First-principles data

Q: What does SevenNet-l3i5 (machine-learned potential) give for matlockite-type BaFCl?
A: The volume is 24.3 Å³ per atom.
Experimentally, it has a volume of 23.25 Å³/atom (diffraction).

Task: estimate the r²SCAN result for Ga substituting for Au in L12 AuAg3 (Pm-3m) (1 in 8).
Answer: density of states within about 0.4 eV of the Fermi level 0.264 states/eV per atom

Task: estimate the rVV10 result for a sheet of monoclinic VNi3Te8 (C2/m, #12) (1L).
Answer: energy of formation -0.01 eV per atom

Task: estimate the GGA-PBE result for monoclinic Na2LiCo3O6 (C2/m, #12) (remark: doubtful).
Answer: static permittivity 19.6

Task: estimate the GGA-PBEsol result for a (110) slab of cubic Li3Au (Fm-3m, #225) (film 11.0 angstroms in thickness).
Answer: density of states within about 0.2 eV of the Fermi level 0.397 states/eV per atom

Task: estimate the RPBE result for cubic Co3Cu (Pm-3m, #221).
Answer: net moment 1.32 μB per atom

Task: estimate the GGA-PBE result for yttrium on the lanthanum site in CaCu5-type LaNi5 (Y doping level: 16.7%).
Answer: lattice constant a 4.980 Å, lattice constant c 3.980 Å, mean distance from the doped site to its 18 nearest neighbours 3.055 Å and change in volume per atom -0.842 %

Task: estimate the MACE-MPA-0 (machine-learned potential) result for hexagonal Nb3CN2 (P-6m2, #187).
Answer: lowest optical phonon at the zone centre (negative if imaginary) 123.1 cm⁻¹

Q: What does GGA-PBE give for neutral germanium on the silicon site (6-fold site) in rhombohedral GeSi2N4 (R3m, #160) (periodic cell with 28 atoms)?
A: The calculated widest gap near the Fermi level is 2.518 eV and the calculated gap between filled and empty levels is 2.518 eV.

Task: estimate the HSE06+D3(BJ) result for monoclinic In9Al2GaAs12 (Cm, #8).
Answer: calculated band gap 0.47 eV

Q: What does GGA-PBE give for trigonal S (P3_121, #152)?
A: The lattice constant a is 5.168 Å and the lattice constant c is 4.407 Å.

Task: estimate the DFT-LDA result for a sheet of 1T-VTe2 (1L).
Answer: work function 4.81 eV
When VTe2 (P-3m1) is measured, the work function is 4.7 eV (film, 1 layer, (001) face, 300 K, synchrotron photoemission).

Task: estimate the GGA-PBEsol result for silver on the indium site in tetragonal Pt5InP (P4/mmm, #123) (1 in every 4 substituted) (remark: doubtful: it includes the strain energy of another functional's geometry).
Answer: substitution energy 1.63 eV

Task: estimate the GGA-PBEsol result for a (0001) film of SiO2 (about 9 Å thick, with Se for the outermost O).
Answer: mean distance to the nearest neighbour 1.681 Å, height between the outermost atoms 10.02 Å and distance from a replaced site to the nearest atom of the rest of the film 2.074 Å

Task: estimate the CHGNet 0.3.0 (machine-learned potential) result for the (110) surface of Heusler Ni2MnSn (Fm-3m) (4.2 Å film).
Answer: surface energy 0.75 J/m²

Q: What does r²SCAN give for a (11-20) slab of trigonal Ga2BSbAs2 (P3m1, #156) (film 9.7 angstroms in thickness)?
A: The electron affinity is 4.15 eV.

Task: estimate the MS2 result for a (11-20) slab of rhombohedral ordered SnS0.5Se0.5 (R-3m, #166) (film 4.1 angstroms in thickness).
Answer: electron affinity 3.64 eV

Task: estimate the MACE-MPA-0 (machine-learned potential) result for HfO2 (P42/nmc).
Answer: volume 11.3 Å³ per atom
In the lab, HfO2 (P21/c) shows a volume of 11.53 Å³/atom (diffraction).

Task: estimate the GGA-PBEsol result for a (11-20) slab of trigonal AuNiPdSn (P3m1, #156) (film 8.0 angstroms in thickness).
Answer: density of states within about 0.2 eV of the Fermi level 0.566 states/eV per atom

Task: estimate the GGA-PBE result for tetragonal Hf2SnSiO8 (I-4m2, #119) (remark: doubtful).
Answer: hole mass (harmonic mean over directions) 3.907 m_e

Q: What does r²SCAN give for orthorhombic MnSiN2 (Pna2_1, #33)?
A: The largest spin moment on one atom is 3.865 μB.

Task: estimate the SevenNet-0 (machine-learned potential) result for hcp Ag (P63/mmc).
Answer: volume 18.1 Å³ per atom
In experiments on it, the volume is 17.81 Å³/atom (diffraction).

Q: What does GGA-PBEsol give for YSc2InN4 (I-4m2)?
A: The hole mass (harmonic mean over directions) is 0.390 m_e, the shear modulus (Hill average) is 125.8 GPa, the Young's modulus (Hill average) is 308.7 GPa, the elastic constant C11 is 338.8 GPa and the elastic constant C12 is 109.3 GPa.

Q: What does DFT-LDA give for triclinic W2MoS6 (P1, #1) (remark: doubtful: the k-points may have missed a band edge, or a crossing of bands)?
A: The calculated widest gap near the Fermi level is 0.894 eV and the calculated gap between filled and empty levels is 0.894 eV.

Task: estimate the HSE result for indium on the germanium site (site 2 of 3) in monoclinic ordered Ge1.5Si1.5N4 (Cc, #9) (1 in every 6 substituted) (remark: doubtful).
Answer: net spin moment of the cell 1 μB

Task: estimate the PET-OMat-S (machine-learned potential) result for a (010) slab of monoclinic MgIn2 (C2/m, #12) (film 10.8 angstroms in thickness).
Answer: surface energy 0.47 J/m²

Q: What does r²SCAN give for zirconium on the titanium site in tetragonal TiNiSi2 (P4/mmm, #123) (Zr doping level: 25%)?
A: The density of states within about 0.4 eV of the Fermi level is 0.437 states/eV per atom.

Q: What does r²SCAN give for a (10-10) film of ZrN (~8 Å thick, outermost Zr replaced by Ti)?
A: The density of states within about 0.2 eV of the Fermi level is 0.324 states/eV per atom.

Q: What does GGA-PBEsol give for orthorhombic PdNiGeSi (Pmm2, #25)?
A: The volume is 13.4 Å³ per atom.

Q: What does PBE0@PBE give for nitrogen on the oxygen site (site 4 of 4) in orthorhombic RbKNb2O6 (Amm2, #38) (N doping level: 8.33%) (remark: doubtful)?
A: The calculated widest gap near the Fermi level is 2.848 eV.

Task: estimate the GGA-PBEsol result for a neutral hydrogen interstitial defect in rhombohedral Hf2Zr2TiN5 (R3m, #160) (vs. pure elements, 40 atoms/cell).
Answer: defect formation energy 1.40 eV

Task: estimate the PBE+D3(BJ) result for HfTiCl8 (P2).
Answer: energy of formation -1.81 eV per atom